DFT results

Formula  Symmetry  System  Functional  Remark  Result  experimental value
rubidium iodide  Pm-3m  fixed KI cell  r2SCANh  -  computed band-gap energy 5.1 eV  unstrained RbI (NaCl structure, Fm-3m): band gap 6.3 eV
Hg8STe7  Pmmm  -  revTPSS  -  DOS within ~0.4 eV of EF 0.467 states/eV per atom  -
SiGe  R3m  +0.5% biaxial strain in the (0001) plane  Tersoff (force field)  without LO-TO splitting  highest-frequency Γ mode without LO–TO splitting 487 cm⁻¹  Si0.5Ge0.5 (diamond-type random alloy, Fd-3m): highest zone-centre phonon 490 cm⁻¹ (film, 300 K, Raman scattering)
barium hafnium titanium oxide Ba3HfTi2O9  Amm2  -  LDA  doubtful: it includes the strain energy of another functional's geometry  ΔEf -3.7 eV per atom  -
Ti3HfCN3  R3m  +2% biaxial strain in the (0001) plane, other dimensions held  GGA-PBE  -  DOS within ~0.2 eV of EF 0.377 states/eV per atom; E(ε) − E(0) 15.28 meV atom⁻¹; average in-plane normal stress (+ tensile, − compressive) 11.60 GPa  -
MnFe2  Fmmm  -3% biaxial strain in the (001) plane  GGA-PBE  -  magnetization M 1.7 μ_B/atom  -
TaSi4C5  R3m  -  GGA-PBEsol  doubtful  cell length c 39.36 Å  -
titanium monosulfide  P6_3/mmc  -  PW91  -  DOS within ~0.2 eV of EF 0.567 states/eV per atom; Fermi-surface average of vF 2.799 10⁵ m/s  -
yttrium aluminum nitride YAlN2  P-6m2  -  GGA-PBE  -  reciprocal of the direction-averaged inverse hole effective mass 0.218 m0  -
Pb3Sn2TiO9  Pm  -0.8% biaxial strain in the (001) plane  HSE03  -  computed lowest direct bandgap 3.270 eV  -
lanthanum platinum aluminum germanide La2PtAlGe2  Imm2  -  GGA-PBE  -  ΔEf -0.9 eV per atom  -
Ru2CoPtSi8  P2/m  -  GGA-PBE  -  DOS within ~0.4 eV of EF 0.408 states/eV per atom  -
orthorhombic lanthanum scandate  Pnma  -  GGA-PBE  -  volume per atom 14 Å³ per atom  volume 13.31 Å³/atom (diffraction)
LiZnPSe4  I-4  on the lattice of LiZnPS4  HSE  -  computed lowest direct bandgap 2.651 eV  -
tungsten molybdenum oxide WMoO6  -  two-dimensional crystal, biaxial strain ε∥ = +1.5%  GGA-PBE  doubtful  work function 7.9 eV  -
magnesium sulfide  P6_3mc  -  PET-OMat-S (machine-learned potential)  -  ΔEf -1.4 eV per atom  MgS (Fm-3m): formation enthalpy -347 kJ/mol, or -1.8 eV/atom (298 K)